{"formula": "kesterite CdCu2GeS4", "xc": "DFT (PBEsol)", "remark": "without LO-TO splitting", "highest-frequency Γ mode without LO–TO splitting [1/cm]": 351, "experiment": "CdCu2GeS4 (Pmn21): highest zone-centre phonon 388 cm⁻¹ (powder, 295 K, micro-Raman)"}
{"formula": "GePbS4", "sg": "I-4", "xc": "DFT (PBEsol)", "remark": "without LO-TO splitting", "highest-frequency Γ mode without LO–TO splitting [1/cm]": 381}
{"formula": "Al7As4P3", "sg": "R3m", "xc": "PET-OMAD-S (machine-learned potential)", "remark": "without LO-TO splitting", "highest-frequency Γ mode without LO–TO splitting [1/cm]": 447}
{"formula": "AuBa2Pt", "sg": "Amm2", "xc": "PET-OMat-S (machine-learned potential)", "remark": "without LO-TO splitting", "highest-frequency Γ mode without LO–TO splitting [1/cm]": 103}
{"formula": "InLaMgZn2", "sg": "I-4m2", "xc": "DFT (PBEsol)", "remark": "without LO-TO splitting", "highest-frequency Γ mode without LO–TO splitting [1/cm]": 239}
{"formula": "Cd3STe2", "sg": "Imm2", "case": "(001)-plane biaxial strain: -2%", "xc": "AM05", "remark": "without LO-TO splitting", "highest-frequency Γ mode without LO–TO splitting [1/cm]": 279}
{"formula": "InSSbSe2", "sg": "P3m1", "xc": "DFT-LDA", "remark": "without LO-TO splitting", "highest-frequency Γ mode without LO–TO splitting [1/cm]": 226}
{"formula": "InSc2Zr", "sg": "P4/mmm", "case": "(001) plane strained biaxially by +2%, remaining dimensions unchanged", "xc": "r2SCAN meta-GGA", "remark": "without LO-TO splitting", "highest-frequency Γ mode without LO–TO splitting [1/cm]": 201}
{"formula": "Cl6KLiPd", "sg": "P312", "case": "(11-20)-plane biaxial strain: -2.4%", "xc": "r²SCAN+D3(BJ)", "remark": "without LO-TO splitting", "highest-frequency Γ mode without LO–TO splitting [1/cm]": 353}
{"formula": "BaCuSn3", "sg": "I4mm", "case": "-0.5% biaxial strain in the (100) plane", "xc": "MACE-MPA-0 (machine-learned potential)", "remark": "without LO-TO splitting", "highest-frequency Γ mode without LO–TO splitting [1/cm]": 167}
{"formula": "FeIn2RuSc2", "sg": "Amm2", "case": "uniaxial strain ε = +1.2% along [100]", "xc": "r2SCAN meta-GGA", "remark": "without LO-TO splitting", "highest-frequency Γ mode without LO–TO splitting [1/cm]": 282}
{"formula": "GeO4Zr", "sg": "Cmmm", "xc": "N12", "remark": "without LO-TO splitting", "highest-frequency Γ mode without LO–TO splitting [1/cm]": 788, "experiment": "GeO4Zr (I41/a): highest zone-centre phonon 802 cm⁻¹ (powder, Raman spectroscopy)"}
{"formula": "AlNaO4V", "sg": "I-4", "xc": "r2SCAN meta-GGA", "remark": "without LO-TO splitting", "highest-frequency Γ mode without LO–TO splitting [1/cm]": 874}
{"formula": "AgCuMgZr", "sg": "F-43m", "xc": "PET-OMAD-S (machine-learned potential)", "remark": "without LO-TO splitting", "highest-frequency Γ mode without LO–TO splitting [1/cm]": 251}
{"formula": "KSnH", "sg": "Ama2", "case": "-3% biaxial strain in the (001) plane", "xc": "HSE06 hybrid DFT", "remark": "doubtful: the cells may differ in a second way, such as a distortion that only some of them made, so their differences needn't come from the stated change; without LO-TO splitting", "highest-frequency Γ mode without LO–TO splitting [1/cm]": 1531}
{"formula": "Bi2CoO6", "sg": "P-31m", "case": "uniaxial strain ε = +1.6% along [0001]", "xc": "DFT (PBEsol)", "remark": "doubtful: the cells may be in different spin or electronic states, so their differences needn't come from the stated change; without LO-TO splitting", "highest-frequency Γ mode without LO–TO splitting [1/cm]": 477}